tetragonal Mg8Al (I4/mmm); DFT-PBEsol (remark: without LO-TO splitting); highest phonon wavenumber at q = 0 (without LO–TO splitting): 242 cm-1
wolframite InTaO4 (P2/c); DFT-HSE06 (remark: doubtful: it includes the strain energy of another functional's geometry); enthalpy of formation: -2.48 eV per atom
monoclinic indium disilicate (C2/m), at p = 10 GPa; MACE-MPA-0+D3(BJ) (machine-learned potential); mean atomic volume: 11.5 Å³/atom [experiment: In2Si2O7 (C2/m) at ambient pressure: volume = 11.89 Å³/atom (300 K, diffraction)]
cubic MnFe (Pm-3m); DFT-r2SCAN (remark: doubtful; without LO-TO splitting); highest phonon wavenumber at q = 0 (without LO–TO splitting): 261 cm-1
Mg3RuPd2Ge3 (P-62m); PET-OMAD-S (machine-learned potential) (remark: without LO-TO splitting); highest phonon wavenumber at q = 0 (without LO–TO splitting): 276 cm-1
Ta3NbC4 (Fmm2); DFT-r2SCAN; density of states N(E) averaged over approximately EF ± 0.2 eV: 0.795 states/eV per atom
Fe4Cd3Ge (P4/mmm), on the lattice of Fe4Al3Ge; PET-OMat-S (machine-learned potential); G_VRH: 79.83 GPa; E_VRH: 219.7 GPa; elastic constant C11: 317.7 GPa; elastic constant C12: 264.7 GPa; elastic constant C13: 307.9 GPa; elastic constant C33: 366.1 GPa
cubic Ni8N (Fm-3m), magnetic ordering: ferromagnetic; RPA@PBEsol (remark: doubtful: it includes the strain energy of another functional's geometry); enthalpy of formation: 0.11 eV per atom